[PET-MAD-S 1.6 (machine-learned potential)] HfW4NbC6 in P3m1, no. 156: formation enthalpy = -0.16 eV atom⁻¹
[PW91] calcium sulphate in Pmn21, no. 31: hole conductivity effective mass (directional harmonic mean) = 3.917 m0
[DFT-PBEsol] Zn3InAlO6 in R3m, no. 160, external pressure of 9 GPa: a-axis lattice constant = 3.227 Å, lattice parameter c = 41.16 Å, volumetric mass density = 5.824 g/cm3, average nearest-neighbor distance = 1.939 Å, distance from indium to the closest atom in its first coordination shell = 1.919 Å, longest center-to-vertex distance in the In coordination polyhedron = 1.919 Å
[DFT-PBE] Pb2AlNbO6 in P4/mmm, no. 123: a-axis lattice constant = 3.986 Å, lattice parameter c = 7.899 Å, volumetric mass density = 8.338 g/cm3, average nearest-neighbor distance = 2.108 Å, distance from aluminum to the closest atom in its first coordination shell = 1.952 Å, longest center-to-vertex distance in the Al coordination polyhedron = 1.993 Å
[PET-OMat-S (machine-learned potential)] CuMnSe2 in P3m1, no. 156: stiffness matrix element C44 = 2.66 GPa, Voigt-Reuss-Hill Poisson ratio ν_VRH = 0.442, longitudinal acoustic velocity (polycrystalline average) = 3.671 km s⁻¹, vt (polycrystal) = 1.181 km s⁻¹, elastic Debye temperature θD = 142.0 K
[hybrid DFT (HSE06)] In6P5N in P31m, no. 157, with the lattice vectors of In6As5N: calculated smallest direct gap = 0.333 eV
[PET-MAD-S 1.6 (machine-learned potential)] Cd6S2SeTe3 in Cm, no. 8, (001) in-plane biaxial strain of +2%: total energy per atom referenced to zero strain = 3.968 meV/atom, mean biaxial stress (tension positive) = 1.040 GPa
[DFT-PBEsol] Cd5Zn3SSe7 in R3m, -2.4% biaxial strain in the (0001) plane: volume per atom = 24.8 Å³/atom
[GW (G₀W₀@PBE)] scandium orthoniobate in P-4m2, no. 115: calculated band gap = 3.02 eV [lab value: ScNbO4 (monoclinic wolframite-type, P2/c): band gap = 4.8 eV (powder, UV-vis diffuse reflectance)]
[DFT-PBEsol] cubic rubidium fluosilicate in Fm-3m, no. 225, +1% strain along the [001] axis, no transverse cell relaxation: CBM effective mass = 0.53 m0
[DFT-PBEsol] PtPdNi2Ge4 in Pm (remark: doubtful: the average over energy may be far from the value at the Fermi level itself, and can even change the other way): mean density of states in a window of roughly ±0.2 eV centred on EF = 0.290 states/eV per atom
[DFT-PBEsol] Ge2Si in Imm2: volume per atom = 21.9 Å³/atom
[WC] B4 magnesia, external pressure of 4.5 GPa: CBM effective mass = 0.36 m0
[DFT (LDA)] YScAl2N4 in P2/m, no. 10, (001)-plane biaxial strain: -1.5%, cell clamped out of plane (remark: without LO-TO splitting): highest-frequency Γ mode without LO–TO splitting = 718 cm^-1
[DFT-PBEsol] MgPb3S2Se2 in Cm: volumetric mass density = 7.201 g/cm3, average nearest-neighbor distance = 2.787 Å, a-axis lattice constant = 13.69 Å, lattice constant b = 4.118 Å, lattice parameter c = 7.227 Å, interaxial angle β in the conventional cell = 100.8 degrees
[PBE+D3(BJ)] W3MoSe8 in Pmm2, no. 25, +3.6% strain along the [010] axis, no transverse cell relaxation (remark: doubtful): CBM effective mass = 0.75 m0
[DFT-PBE] TaNbC in P3m1, no. 156: formation enthalpy = -0.61 eV atom⁻¹
[DFT-PBEsol] double perovskite caesium silver indium bromide: longitudinal acoustic velocity (polycrystalline average) = 2.962 km s⁻¹, vt (polycrystal) = 1.488 km s⁻¹, elastic Debye temperature θD = 155.7 K
[rev-vdW-DF2] W2Se3S in Cm, +2.4% biaxial strain in the (001) plane, other dimensions held: calculated band gap = 0.82 eV
[DFT-PBE] Mg2CdPI2Cl in P4/mmm, no. 123: volume per atom = 27.0 Å³/atom
[PET-OMat-S (machine-learned potential)] Ba3Sr3Mn2N6 in P-6, no. 174: formation enthalpy = -0.74 eV atom⁻¹
[DFT-PBEsol] double perovskite Cs2AgInF6, +3% strain along the [001] axis, no transverse cell relaxation (remark: doubtful): hole conductivity effective mass (directional harmonic mean) = 1.826 m0
[revTPSS] WMo6C7 in P-6m2, no. 187, external pressure of 2 GPa: mean density of states in a window of roughly ±0.4 eV centred on EF = 0.209 states/eV per atom
[DFT-PBEsol] KNaAl2Te4 in I422, no. 97, [001] axis strained uniaxially by -3%: a-axis lattice constant = 8.374 Å, lattice parameter c = 6.638 Å, volumetric mass density = 4.470 g/cm3, average nearest-neighbor distance = 2.806 Å, distance from tellurium to the closest atom in its first coordination shell = 2.636 Å, longest center-to-vertex distance in the Te coordination polyhedron = 2.636 Å